PET-MAD-S 1.6 (machine-learned potential) gives orthorhombic PtSiTi in Pnma, no. 62 a volume per atom of 15 Å³ per atom.
revTPSS predicts that hexagonal AlAsGaN in P$\bar{6}$m2, no. 187 (remark: doubtful) has a density of electronic states g(E) within roughly 0.2 eV on either side of the Fermi level of 0.037 states/eV per atom.
DFT-PBEsol predicts that Ga5As3Sb2 in Cm (-3.6% biaxial strain in the (001) plane, other dimensions held) has a hole effective mass (harmonic mean over directions) of 0.072 m_0, a ΔE vs. the undeformed cell of 32.83 meV per atom and a ⟨σ$_{∥}$⟩ (tension positive) of -6.204 GPa.
LAK predicts that NaCl-type GaN has a volume per atom of 10 Å³ per atom. Experiment gives GaN (P63mc) a volume of 11.52 Å³/atom (diffraction).
GW (G₀W₀@PBE) predicts that zinc-blende AsGa has a calculated E$_{g}$ (direct) of 0.954 eV. In the lab, it shows a band gap of 1.4 eV (zincblende).
DFT-PBE predicts that hexagonal CTi in P6$_{3}$/mmc, no. 194 has a ΔH$_{f}$ of -0.6 eV atom⁻¹. In experiments on CTi (Fm-3m), the formation enthalpy is -186 kJ/mol, or -0.9639 eV/atom (298 K, calorimetry).
MACE-MPA-0+D3(BJ) (machine-learned potential) predicts that tetragonal BaHf$_{3}$O$_{9}$Sr$_{2}$ in P4/mmm, no. 123 has a G$_{VRH}$ of 101.2 GPa, a polycrystalline Young's modulus (Hill) of 252.7 GPa, a C11 of 337.7 GPa, a C12 of 84.25 GPa, a C13 of 82.35 GPa and a C33 of 336.8 GPa.
PET-OMAD-S+D3(BJ) (machine-learned potential) predicts that cinnabar-type HgSe has a C44 of 24.50 GPa and a Poisson's ratio (Hill) of 0.313. As measured, HgSe (F-43m) has a Poisson's ratio of 0.361 (isotropic average of measured elastic constants).
MACE-MPA-0 (machine-learned potential) predicts that monoclinic AlGa$_{3}$P$_{4}$ in Cm, no. 8 (-1.5% biaxial strain in the (001) plane) has a volume per atom of 21 Å³ per atom.
PET-MAD-S 1.6 (machine-learned potential) predicts that trigonal GaInSb$_{2}$ in P3m1, no. 156 (+3% shear strain between [11-20] and [1-100]) has a lowest optical phonon frequency at Γ (imaginary shown as negative) of 40.78 cm^-1.
DFT-PBEsol predicts that W3Mo3Co7 in R3m (+3% uniaxial strain along [0001], other dimensions held) has a magnetic moment per atom of 0.1 μ_B/atom.
RPBE gives monoclinic GeSi$_{3}$W$_{2}$ in Pm, no. 6 (+1.5% uniaxial strain along [001]) a density of electronic states g(E) within roughly 0.4 eV on either side of the Fermi level of 0.156 states/eV per atom.
DFT-PBEsol predicts that cubic GdNiO$_{3}$ in Pm$\bar{3}$m, no. 221 (at 3 GPa) has a largest local magnetic moment (spin contribution) of 6.772 μB.
PBE+U gives orthorhombic MnNiO$_{4}$V in Cmcm, no. 63 an a-axis lattice constant of 5.949 Å, a lattice parameter b of 8.637 Å and a c of 6.572 Å.
MACE-MPA-0 (machine-learned potential) gives LiNbO3-type MgO$_{3}$Si (-1.6% uniaxial strain along [1-100]) a ΔE vs. the undeformed cell of 2.640 meV per atom and a uniaxial tensile stress (negative in compression) of -6.190 GPa.
DFT-PBE gives orthorhombic CoLuSi$_{2}$ in Immm, no. 71 a magnetic moment per atom of 0.0 μ_B/atom.
r2SCAN+rVV10 gives Mn2STe in Pm (+1.5% uniaxial strain along [100]) a m$_{e}$* of 1.57 m_0.
DFT (LDA) predicts that tetragonal InNbO$_{6}$Pb$_{2}$ in P4/mmm, no. 123 has a ΔH$_{f}$ of -2.1 eV atom⁻¹.
DFT-PBE gives tetragonal CFeGaMn$_{2}$ in P4/mmm, no. 123 (remark: doubtful) a density of electronic states g(E) within roughly 0.2 eV on either side of the Fermi level of 0.922 states/eV per atom.
optB86b-vdW gives Ba2SiGeF12 in C2/m a hole effective mass (harmonic mean over directions) of 3.402 m_0.
PBE+U predicts that tetragonal BaIn$_{2}$O$_{12}$V$_{4}$ in I$\bar{4}$, no. 82 has a volume per atom of 19 Å³ per atom.
GFN1-xTB (tight binding) predicts that hcp Ag in P6$_{3}$/mmc, no. 194 has a lowest optical phonon frequency at Γ (imaginary shown as negative) of 65.78 cm^-1.
DFT-PBEsol gives a 2D sheet of HfSe$_{4}$Zr (+3% biaxial strain in its plane) a mean NN distance of 2.679 Å, a thickness excluding van der Waals radii of 3.050 Å, a shortest Se–X distance (X in the first shell) of 2.673 Å and a longest Se–neighbour distance in the first coordination sphere of 2.701 Å.
DFT-PBEsol predicts that rhombohedral C$_{2}$Ge$_{2}$Pb$_{5}$Sn in R3m, no. 160 has a volume per atom of 25 Å³ per atom.
BLYP gives hexagonal Ag$_{3}$Cd$_{2}$In$_{3}$ in P$\bar{6}$m2, no. 187 a density of electronic states g(E) within roughly 0.2 eV on either side of the Fermi level of 0.343 states/eV per atom.
DFT-PBEsol predicts that trigonal CGe$_{7}$Pb$_{2}$Si$_{6}$ in P3m1, no. 156 (at 0.5 GPa) has an a-axis lattice constant of 3.895 Å, a c of 26.42 Å, a density ρ of 5.278 g/cm3, a mean NN distance of 2.347 Å, a shortest C–X distance (X in the first shell) of 1.899 Å and a longest C–neighbour distance in the first coordination sphere of 1.899 Å.
DFT-PBE predicts that L12 LuAl3 in Pm-3m (remark: doubtful) has an average band velocity magnitude at E$_{F}$ of 6.838 10⁵ m/s.
DFT-PBEsol gives orthorhombic HgS$_{2}$Se$_{2}$Zn$_{3}$ in Amm2, no. 38 (-1% biaxial strain in the (010) plane) a m$_{e}$* of 0.08 m_0.
DFT-r2SCAN gives MgCo3Ge2O8 in P-3m1 a largest local magnetic moment (spin contribution) of 2.680 μB.
DFT-r2SCAN gives trigonal Cd$_{2}$SeTe in P3m1, no. 156 a calculated E$_{g}$ (direct) of 0.580 eV.
DFT-HSE06 predicts that hexagonal GaN$_{6}$Sc$_{5}$ in P$\bar{6}$m2, no. 187 has a calculated E$_{g}$ (direct) of 2.622 eV.
LAK predicts that rhombohedral Ge$_{2}$SiSn in R3m, no. 160 has a calculated electronic band gap of 0.0 eV.